{"compound": "SrInCoO4", "space_group": "P-6", "method": "PBE+U", "E_f [eV/atom]": -2.0}
{"compound": "rutile GeO2", "space_group": "P42/mnm", "method": "DFT-r2SCAN", "E_f [eV/atom]": -1.9, "experiment": "formation enthalpy -580.1 kJ/mol (298.15 K)"}
{"compound": "Zr2NbO6", "space_group": "Immm", "method": "DFT-PBE", "remark": "doubtful: it includes the strain energy of another functional's geometry", "E_f [eV/atom]": -3.0}
{"compound": "BiTaO4", "space_group": "I41/a", "method": "DFT-PBE", "remark": "doubtful: it includes the strain energy of another functional's geometry", "E_f [eV/atom]": -2.2}
{"compound": "PtNiGeSi", "space_group": "Pmn21", "method": "DFT-r2SCAN", "remark": "doubtful: it includes the strain energy of another functional's geometry", "E_f [eV/atom]": -0.5}
{"compound": "ZrSiO4", "space_group": "F-43m", "method": "DFT (LDA)", "E_f [eV/atom]": -3.2, "experiment": "ZrSiO4 (phase not stated): formation enthalpy -2033.4 kJ/mol (298 K)"}
{"compound": "ordered Sn0.2Si0.8C", "space_group": "I-4", "method": "DFT (LDA)", "E_f [eV/atom]": 0.0}
{"compound": "Sr2TiSnO6", "space_group": "Amm2", "method": "DFT-r2SCAN", "remark": "doubtful: it includes the strain energy of another functional's geometry", "E_f [eV/atom]": -3.0}
{"compound": "PtRu6CuAl8", "space_group": "Pmmm", "method": "DFT-PBE", "remark": "doubtful: it includes the strain energy of another functional's geometry", "E_f [eV/atom]": -0.7}
{"compound": "ordered W0.75Mo0.25O3", "space_group": "P4mm", "method": "DFT-PBE", "E_f [eV/atom]": -2.1}
{"compound": "MnCrGa2", "space_group": "Fm-3m", "method": "r²SCAN+rVV10", "remark": "doubtful: it includes the strain energy of another functional's geometry", "E_f [eV/atom]": 0.0}
{"compound": "Ga3B3N4As2", "space_group": "P3m1", "method": "rev-vdW-DF2", "E_f [eV/atom]": 0.2}